Task: estimate the PBE result for magnesium fluoride (#74) (C2/m starting geometry).
Answer: cell volume per atom 19 Å³/atom
Experimentally, MgF2 (P42/mnm) has a volume of 10.88 Å³/atom (diffraction).

Task: estimate the MEAM (force field) result for MnFe<sub>2</sub>Ni<sub>3</sub> (#10) ((001) plane strained biaxially by +3%).
Answer: cell volume per atom 12 Å³/atom